First-principles data

- HfZrO4 (space group I-4m2), F substituting for O (next to 1 Hf and 2 Zr), 12.5% F: PBEsol lattice parameter a 4.066 angstrom, lattice parameter c 10.38 angstrom, average nearest-neighbor distance at the 3-coordinate dopant site 2.206 angstrom, relative variation of the volume per atom 1.686 %
- ferric antimonate (space group No. 65), chlorine incorporated on the oxygen sublattice (next to 1 Fe and 2 Sb), 1 in 16: LDA+U calculated largest gap near EF 0.981 eV, calculated E_LUMO − E_HOMO 0.000 eV
- In3PAsSb (space group No. 44), (100) surface plane, 4.4 Å film: PBE calculated minimum direct band gap 0.968 eV
- LaPd2Sb2 (space group P4/nmm), neutral Sb vacancy (5-fold site), 30-atom cell, from the pure elements: PET-MAD-S 1.6 (machine-learned potential) E_f 2.51 eV
- InGa3Al2P6 (space group No. 1): PET-OMAD-S (machine-learned potential) volume 21.0 A^3/atom
- elemental iron (space group No. 225), (111) surface plane, 5.9 Å film: LDA (remark: doubtful) calculated band gap 0.00 eV; vs measured: bulk Fe (Im-3m): band gap = 0 eV (a metal, no gap)
- Ge5Si2C3 (space group R3m), (11-20) surface, 5.2 Å film: PBE vacuum work function 4.60 eV
- SiGe7 (space group Cmm2), under -1% of biaxial strain in the (110) plane: PBEsol calculated E_LUMO − E_HOMO 0.091 eV
- ordered In0.25Al0.75N (space group No. 8), neutral nitrogen vacancy (site 3 of 4), 32-atom cell, from the pure elements: PBEsol E_f 2.92 eV
- TiAg (space group No. 12): PBE D_calc 7.494 g/cm3, average nearest-neighbour interatomic distance 2.809 angstrom, lattice parameter a 10.49 angstrom, cell length b 2.882 angstrom, lattice parameter c 5.136 angstrom, ∠(a, c) of the conventional cell 117.2 deg
- ordered Ga0.5Al0.5Sb (space group No. 26), (010) surface plane, 15.2 Å film: PBE CBM depth below vacuum 4.00 eV
- GaAlNAs (space group P3m1), Cd substituting for Al, under -1% of biaxial strain in the (0001) plane (on the ordered crystal's own axes), 1 in 9: revTPSS (remark: doubtful: it includes the strain energy of another functional's geometry) energy of substitution 2.07 eV
- Y3AlO6 (space group Cm), (010) surface, 3.5 Å film: PBEsol IP 5.24 eV
- tetragonal BaZn2As2, (101) surface plane, 11.7 Å film: PBE+D3(BJ) (remark: doubtful: it includes the strain energy of another functional's geometry) surface formation energy 0.85 J/m²
- aluminium antimonide (space group No. 63): r2SCAN (remark: doubtful: it relaxed to a cell whose proportions differ from the given one's by over 8%) N(E) within ~0.2 eV of EF 0.379 states/eV per atom, average Fermi velocity 7.584 10⁵ m/s
- PbSnSeTe (space group R3m): B3LYP calculated largest gap near EF 1.121 eV, calculated E_LUMO − E_HOMO 1.121 eV